First-principles data

At the GW (G0W0@PBE) level, cubic perovskite lead titanate shows a computed band-gap energy of 3.06 eV.
According to PBE+D3(BJ), trigonal SnTaS2Se2 (P3m1) has a formation energy per atom of -0.55 eV atom⁻¹.
According to optB88-vdW, I-gold(I) bromide has a computed band-gap energy of 1.75 eV.
According to non-SCC DFTB (tight binding), SiO2 (P6322) has a volume of 14.7 A^3/atom. Experiment gives SiO2 (P3221) a volume of 12.57 Å³/atom (diffraction).
At the PET-OMat-S (machine-learned potential) level, cubic barium stannate (Pm-3m) (+1.5% strain applied along the [110] axis) shows a strain energy per atom of 2.151 meV per atom and a uniaxial stress (+ tensile, − compressive) of 3.127 GPa.
At the r2SCAN level, monoclinic TiGeSiO6 (P2) shows a minimum distance from Si to its nearest neighbors of 1.614 Å and a longest Si bond length in the first coordination shell of 1.620 Å.
According to PBEsol, orthorhombic ordered Sn0.75Ge0.25O2 (Cmmm) (+2% strain applied along the [010] axis) has a mh* (harmonic average over directions) of 1.440 m0, a strain energy per atom of 4.575 meV per atom and a uniaxial stress (+ tensile, − compressive) of 6.676 GPa.
According to revPBE, tetragonal ordered AgCl0.5Br0.5 (P4/nmm) has a formation energy per atom of -0.36 eV atom⁻¹.